Computed values

Measurements on LaAgSb2 (P4/nmm) find a band gap of 0 eV (a metal, no gap).
Task: estimate the DFT (PBEsol) result for tetragonal LaAgSb2 [P4/nmm, no. 129].
Answer: calculated band gap 0.0 eV

Q: What does HSE03 give for monoclinic LaZnHfAs3 [P2_1/m, no. 11]?
A: The calculated band gap is 0.0 eV.

Task: estimate the DFT-LDA result for cubic LiAg [Fd-3m, no. 227].
Answer: calculated band gap 0.0 eV

Task: estimate the PBEsol+SOC result for Ca2AuZn2 [Immm].
Answer: calculated band gap 0.0 eV